Computed values

When orthorhombic Ta₂O₅ (space group #59) is calculated with HSE06@PBE, the calculated Eg is 4.01 eV. Experimentally, Ta2O5 (phase not stated) has a band gap of 3.9 eV.
We ran optB88-vdW on In2O3 (space group R3m) and found that its calculated Eg is 0.37 eV. As measured, In2O3 (cubic, Ia-3) has a band gap of 2.8 eV (direct).
When Cu3CSe (space group Pmmm) (+0.5% uniaxial strain along [100]) is calculated with PBE, the calculated Eg is 0.00 eV.
When NbWS2Te2 (space group P-6m2) is calculated with LDA, the calculated Eg is 0.00 eV.
We ran PBEsol on cubic Mg₄MoN₄ (space group #215) and found that its calculated Eg is 0.00 eV.
We ran PBE0@PBE on Pb2LaNbO6 (space group Pmm2) (-1% uniaxial strain along [001]) and found that its calculated Eg is 3.59 eV.
We ran rSCAN on B1 CdTe and found that its calculated Eg is 0.00 eV. Experiment gives CdTe (phase not stated) a band gap of 1.44 eV (298 K, one of two phases listed, phase not identified).
We ran HSE06@PBE on Y2InBN4 (space group Cm) and found that its calculated Eg is 1.14 eV.
When orthorhombic GeSiO₄ (space group #31) is calculated with GW (G₀W₀@PBE), the calculated Eg is 5.38 eV.
When 1T-HfS2 (space group P-3m1) is calculated with PBE+D3(BJ), the calculated Eg is 0.86 eV. When it is measured, the band gap is 1.96 eV (1T octahedral layered).
When Mg2C2O3S3 (space group C2) is calculated with PBE0@PBE, the calculated Eg is 4.65 eV.
We ran PBEsol on tetragonal PtNiSi₂ (space group #99) (+2% uniaxial strain along [100]) and found that its calculated Eg is 0.00 eV.
We ran PBE0 on SnSi4C5 (space group I-4m2) and found that its calculated Eg is 2.64 eV.
When LiAg2P (space group Fm-3m) is calculated with MS2, the calculated Eg is 0.00 eV.
We ran r2SCAN on L12 MnNi₃ (space group #221) (+0.5% biaxial strain in the (111) plane) and found that its calculated Eg is 0.00 eV. In the lab, unstrained MnNi3 (ordered fcc, Pm-3m) shows a band gap of 0 eV (metallic, no gap).
We ran HSE06 on rhombohedral CuScO₂ (space group #160) (on the lattice of CuGaO2) and found that its calculated Eg is 1.13 eV. In the lab, unstrained CuScO2 (phase not stated) shows an optical gap of 3.3 eV.
We ran LDA (VWN) on rhombohedral Ni₃Cu₃Sn₂ (space group #160) (at 1.5 GPa) and found that its calculated Eg is 0.00 eV.
When triclinic H₁₂CuSiN₂O₆ (space group #2) is calculated with r2SCAN+D3(BJ), the calculated Eg is 1.50 eV.
When NaCl-type BaTe (-4.5% uniaxial strain along [111]) is calculated with B3PW91, the calculated Eg is 2.24 eV.
We ran GW (G₀W₀@PBE) on wurtzite AlN (space group #186) (-1% biaxial strain in the (10-10) plane) and found that its calculated Eg is 5.73 eV. As measured, unstrained AlN (wurtzite, P63mc) has a band gap of 6.28 eV (300 K).
When monoclinic K₂SnGeCl₆ (space group #6) (+1.5% biaxial strain in the (100) plane) is calculated with HSE06@PBE, the calculated Eg is 3.83 eV.
We ran HSE03 on rhombohedral Sc₂InAlO₆ (space group #146) and found that its calculated Eg is 5.28 eV.
We ran HSE06@PBE on cubic Sr₄Cl₅F₃ (space group #215) and found that its calculated Eg is 6.49 eV.
When orthorhombic PtNiGe₂ (space group #31) (+0.5% biaxial strain in the (001) plane) is calculated with WC, the calculated Eg is 0.00 eV.
We ran optB86b-vdW on trigonal Ca₂HfSnTe₆ (space group #164) (at 3 GPa) and found that its calculated Eg is 0.00 eV.
We ran PBE0@PBE on rhombohedral Al₃GaO₆ (space group #148) (R-3 order with 50% unlike pairs) and found that its calculated Eg is 7.46 eV. Experiment gives Al3GaO6 (alloy, R-3c) a band gap of 7.88 eV (film, XPS energy-loss onset).
We ran GW (G₀W₀@PBE) on trigonal SnSi₃C₄ (space group #156) and found that its calculated Eg is 1.77 eV.
We ran HSEsol on trigonal Cu₂GaAlO₄ (space group #164) and found that its calculated Eg is 2.85 eV. In the lab, CuAl0.5Ga0.5O2 (alloy, R-3m) shows a band gap of 2.84 eV (optical absorption).
When Sc4InAlN6 (space group C2/m) is calculated with PBE0, the calculated Eg is 2.73 eV.
We ran LDA on tetragonal AsF₅ (space group #87) (at 2 GPa) and found that its calculated Eg is 3.49 eV.
We ran GFN1-xTB (tight binding) on 3R-MoSe₂ (+1.5% biaxial strain in the (0001) plane) (remark: doubtful: it relaxed to a cell whose proportions differ from the given one's by over 8%) and found that its calculated Eg is 0.83 eV. Measurements on MoSe2 (R3m) find an optical gap of 1.54 eV (nanostructure, 1 layer, photoluminescence).
When an atomically thin sheet of W₂S₃Se (+3% uniaxial strain along a shortest lattice vector) is calculated with HSE06@PBE, the calculated Eg is 2.34 eV.